Simulation summary

zircon-type scandium orthoarsenate (space group I4_1/amd, #141) | QSGW | Eg^dir (QSGW): 8.29 eV
rhombohedral ZnK4As2 (space group R-3m, #166) | QSGW | Eg^dir (QSGW): 2.66 eV
tetragonal AlGaCuAgTe4 (space group I-4, #82) | QSGW | Eg^dir (QSGW): 2.00 eV
trigonal Ta2Cd4O9 (space group P-3c1, #165) | QSGW | Eg^dir (QSGW): 5.43 eV
tetragonal MoWPb2O8 (space group I-4, #82) | QSGW | Eg^dir (QSGW): 5.18 eV
BeCHF2 (space group P-3m1) | QSGW | Eg^dir (QSGW): 7.32 eV
hexagonal YTlSe2 (space group P6_3/mmc, #194) | QSGW | Eg^dir (QSGW): 3.62 eV
orthorhombic Mg2AsN3 (space group Cmc2_1, #36) | QSGW | Eg^dir (QSGW): 5.73 eV
chalcopyrite silver thioaluminate | QSGW | Eg^dir (QSGW): 4.15 eV; vs lab value: band gap 3.13 eV (single crystal, room-temperature gap)
orthorhombic MgRb2SiTe2Se2 (space group Fmm2, #42) | QSGW | Eg^dir (QSGW): 4.09 eV
monoclinic Ag2CuNa2CsSb2 (space group C2/m, #12) | QSGW | Eg^dir (QSGW): 1.40 eV
orthorhombic HgMg3Se4 (space group Pmn2_1, #31) | QSGW | Eg^dir (QSGW): 3.73 eV
cubic BeTe (beryllium telluride) (space group F-43m, #216) | QSGW | Eg^dir (QSGW): 5.44 eV; vs lab value: smallest direct gap 4.2 eV
trirutile zinc tantalate | QSGW | Eg^dir (QSGW): 5.92 eV; vs lab value: ZnTa2O6 (Pbcn): band gap 4.36 eV
orthorhombic Y2Se3 (diyttrium triselenide) (space group Immm, #71) | QSGW | Eg^dir (QSGW): 3.64 eV
cubic AlSb (aluminium antimonide) (space group F-43m, #216) | QSGW | Eg^dir (QSGW): 2.74 eV; vs lab value: smallest direct gap 2.3 eV
monoclinic SbO5P (space group C2/c, #15) | QSGW | Eg^dir (QSGW): 7.49 eV